First-principles data

[HSE06@PBE] Br2 Cd3 Cl2 F2 [Fmmm], ε_[001] = -0.5%, uniaxial: calculated smallest direct gap = 3.336 eV
[PBE0@PBE] Ca1 Hf2 O6 Sr1 [Amm2]: calculated smallest direct gap = 6.798 eV
[GW (G0W0 from PBE)] TaNbO5 [Pm], -1.5% uniaxial strain along [100]: calculated smallest direct gap = 3.573 eV
[HSE06@PBE] SnGeO2 [P4/nmm], +3% biaxial strain in the (001) plane: calculated smallest direct gap = 2.551 eV
[rev-vdW-DF2] Se2 Sn1 Zn1 [P-6m2]: calculated smallest direct gap = 0.372 eV
[optB88-vdW] Al1 Br1 Cu1 I3 [Cm]: calculated smallest direct gap = 0.903 eV
[HSE06@PBE] monoclinic lithium metaborate, ε_[001] = -2.25%, uniaxial: calculated smallest direct gap = 7.643 eV; vs expt.: unstrained LiBO2 (P21/c): optical gap 7.56 eV (vacuum-UV transmission cutoff)
[PBE+D3(BJ)] Bi1 Li6 P1 [P-6m2] (remark: doubtful: the gap is so narrow that the bands may be crossed or inverted): calculated smallest direct gap = 1.348 eV